Simulation summary

- cubic In7Pd3 (Im-3m, No. 229): r2SCAN mean atomic volume 21.4 Å3/atom
- rhombohedral Br8GeIn6 (R-3, No. 148): r2SCAN+rVV10 mean atomic volume 33.5 Å3/atom
- monoclinic PSiV (C2/m, No. 12): r2SCAN mean atomic volume 12.2 Å3/atom
- monoclinic AgBi2NbO6 (P2_1/c, No. 14): r2SCAN mean atomic volume 14.7 Å3/atom
- orthorhombic F2OTe (Pnna, No. 52): r2SCAN+rVV10 mean atomic volume 17.1 Å3/atom [lab value: F2OTe (P21): volume 15.07 Å³/atom (diffraction)]
- rhombohedral MnTa2V3 (R-3m, No. 166): r2SCAN mean atomic volume 14.4 Å3/atom
- Cs3K3MgF8 (R-3m): r2SCAN mean atomic volume 22.1 Å3/atom
- tetragonal Co2Hf2Mg (P4/mbm, No. 127): r2SCAN mean atomic volume 16.7 Å3/atom
- monoclinic CrS2Sn (P2_1/m, No. 11): r2SCAN+rVV10 mean atomic volume 20.5 Å3/atom
- orthorhombic Cu2Ir2Si4Y3 (Immm, No. 71): r2SCAN mean atomic volume 17.6 Å3/atom
- Pd2PtCu6 (C2/m): r2SCAN mean atomic volume 12.8 Å3/atom
- rhombohedral Ag2I6Tc (R-3, No. 148): r2SCAN+rVV10 mean atomic volume 33.0 Å3/atom
- triclinic Ag2BaBr8Ru (P-1, No. 2): r2SCAN+rVV10 mean atomic volume 28.5 Å3/atom
- tetragonal CoGe2LaRh (I-4m2, No. 119): r2SCAN mean atomic volume 18.2 Å3/atom
- tetragonal AgMgSc4 (P4/mmm, No. 123): r2SCAN mean atomic volume 22.9 Å3/atom
- tetragonal BNNiPa (P4/nmm, No. 129): r2SCAN mean atomic volume 11.6 Å3/atom
- monoclinic Pd8Sb2Ti (C2/m, No. 12): r2SCAN mean atomic volume 16.3 Å3/atom
- triclinic I3RbTi (P1, No. 1): r2SCAN+U+rVV10 mean atomic volume 39.0 Å3/atom [lab value: I3RbTi (P63cm): volume 38.58 Å³/atom (diffraction)]
- orthorhombic S3ScTb (Pnma, No. 62): r2SCAN mean atomic volume 21.4 Å3/atom
- orthorhombic Au2La5Ru2 (Cmce, No. 64): r2SCAN mean atomic volume 26.8 Å3/atom
- monoclinic Fe3Ni4Zr2 (C2/m, No. 12): r2SCAN mean atomic volume 13.3 Å3/atom
- tetragonal ordered Mg0.8Zn0.2Ga (P4/mmm, No. 123): r2SCAN mean atomic volume 18.2 Å3/atom
- Cr3Al9Si (P63/mmc): r2SCAN mean atomic volume 14.7 Å3/atom
- trigonal O6PoSbTi (P312, No. 149): r2SCAN mean atomic volume 12.8 Å3/atom
- monoclinic GePuRbTe3 (P2_1/m, No. 11): r2SCAN+rVV10 mean atomic volume 37.4 Å3/atom
- Cu8Zn2Ga (Immm): r2SCAN mean atomic volume 12.7 Å3/atom
- Ba2Ga3Al6 (P-62m): r2SCAN mean atomic volume 22.5 Å3/atom
- triclinic C18H30O2 (P-1, No. 2): r2SCAN+rVV10 mean atomic volume 7.8 Å3/atom
- cubic Mn7O12Pb (Im-3, No. 204): r2SCAN+U mean atomic volume 10.3 Å3/atom
- CoIr5Al6 (Cmmm): r2SCAN mean atomic volume 13.2 Å3/atom
- monoclinic AgCuSe3Zr (P2_1/m, No. 11): r2SCAN mean atomic volume 21.9 Å3/atom
- triclinic Ca5Co3O16Si4 (P-1, No. 2): r2SCAN+U mean atomic volume 12.6 Å3/atom